PET-OMat-S (machine-learned potential) run on trigonal HfTa2N3 (No. 164) finished: formation energy from the elements = -1.2 eV atom⁻¹
GGA-PBE run on monoclinic EuZnAlP2 (No. 11), +1.5% uniaxial strain parallel to [010] finished: lattice constant a = 6.568 angstrom, b-axis lattice constant = 4.243 angstrom, lattice parameter c = 7.168 angstrom, calculated density = 5.092 g/cm3, average nearest-neighbor distance ⟨dNN⟩ = 2.528 angstrom, distance from zinc to the closest atom in its first coordination shell = 2.474 angstrom
GGA-PBEsol run on SiGe3O8 (C2), -1% uniaxial strain along [010] finished: volume per atom = 15 Å^3/atom
PET-OMAD-S (machine-learned potential) run on rhombohedral MgSiN2 (magnesium silicon nitride) (No. 160) finished: formation energy from the elements = -1.0 eV atom⁻¹
GGA-PBE run on beta-cristobalite SiO2 (I-42d) finished: softest optical mode frequency at q = 0 (negative if unstable) = 123.5 1/cm, mean electronic dielectric constant ε∞ = 2.199, direction-averaged n(0) = 1.483, optical birefringence (extraordinary minus ordinary) = 0.000; vs measured: SiO2 (amorphous): electronic permittivity 2.13 (293 K, square of refractive index); SiO2 (quartz (amethyst), P3121): size of the birefringence 0.009 (single crystal); SiO2 (quartz, P3121): refractive index 1.544 (optical frequencies)
GGA-PBE run on trigonal MgCdZn2Se4 (No. 156), at the lattice parameters of MgCdZn2S4 finished: electron effective mass = 0.13 mₑ
r²SCAN run on HfMo2CN2 (P3m1) finished: formation energy from the elements = -0.7 eV atom⁻¹
PBE+U run on rhombohedral MgMnZr2O6 (No. 146) finished: lattice constant a = 5.428 angstrom, lattice parameter c = 14.41 angstrom
r²SCAN+D3(BJ) run on Hg3SeTe2 (P3m1) finished: formation energy from the elements = -0.2 eV atom⁻¹
GGA-PBEsol run on tetragonal RbScTi2O6 (No. 121), pressure: 10 GPa finished: electron effective mass = 1.23 mₑ
MACE-MPA-0 (machine-learned potential) run on rhombohedral PbSiCSe (No. 160), pressure: 2 GPa finished: volume per atom = 24 Å^3/atom
PBE+D3(BJ) run on hexagonal Mo2SSe3 (No. 187), (0001) biaxial strain, ε = +1.5% finished: electron effective mass = 0.75 mₑ
PET-OMat-S+D3(BJ) (machine-learned potential) run on B-Nb2O5 (C2/c), -1.6% uniaxial strain along [010] finished: volume per atom = 12 Å^3/atom; vs measured: unstrained Nb2O5 (C2/c): volume 11.91 Å³/atom (diffraction)
r²SCAN run on monoclinic Ge2In2STe4 (No. 8), pressure: 8 GPa finished: computed band gap Eg = 0.0 eV
GGA-PBE run on rhombohedral In2GaAlO6 (No. 146), (0001) biaxial strain, ε = -0.8% finished: lattice constant a = 5.248 angstrom, lattice parameter c = 14.03 angstrom, calculated density = 6.286 g/cm3, average nearest-neighbor distance ⟨dNN⟩ = 1.988 angstrom, distance from aluminum to the closest atom in its first coordination shell = 1.939 angstrom, distance from Al to its farthest first-shell neighbor = 1.980 angstrom
GFN1-xTB (tight binding) run on orthorhombic GeSi11 (No. 25), +3% strain along the [010] axis, no transverse cell relaxation (remark: without LO-TO splitting) finished: highest phonon wavenumber at q = 0 (without LO–TO splitting) = 425 1/cm
GGA-PBEsol run on monoclinic Ti3PdSi4 (No. 6), (001) biaxial strain, ε = -2% finished: volume per atom = 14 Å^3/atom
vdW-DF-C09 run on tetragonal MgZn2O3 (No. 119), (001) biaxial strain, ε = +2.4% finished: volume per atom = 12 Å^3/atom
PET-MAD-S 1.6 (machine-learned potential) run on VC (P63/mmc), started as wurtzite finished: E − E_rocksalt = 59.00 meV atom⁻¹
GGA-PBE run on Hf2S3Se (P3m1), +3% biaxial strain in the (0001) plane finished: direction-averaged hole mass mh (harmonic mean) = 0.647 mₑ
r²SCAN run on rhombohedral Sb (R-3m), +1.5% uniaxial strain along [0001] (remark: doubtful: the k-mesh, or the interpolation on it, may be too coarse) finished: mean density of states in a window of roughly ±0.2 eV centred on EF = 0.062 states/eV per atom
r²SCAN run on cubic TaGe (No. 216) finished: calculated density = 8.570 g/cm3, average nearest-neighbor distance ⟨dNN⟩ = 2.518 angstrom, lattice constant a = 5.814 angstrom, average Ta-site bond length (4 nearest neighbors) = 2.518 angstrom
HSE run on trigonal GeBiSb3Te7 (No. 156) (remark: doubtful: the step to a band edge, which was taken from another method's bands, may not hold here) finished: computed Eg (direct) = 0.439 eV
PET-OMAD-S (machine-learned potential) run on rhombohedral Mg6WSO12 (No. 148) finished: c44 = 81.28 GPa, VRH Poisson's ratio = 0.277, longitudinal wave velocity of the polycrystalline aggregate = 7.433 km/s, polycrystalline shear wave velocity = 4.129 km/s, Debye temperature (elastic) = 632.1 K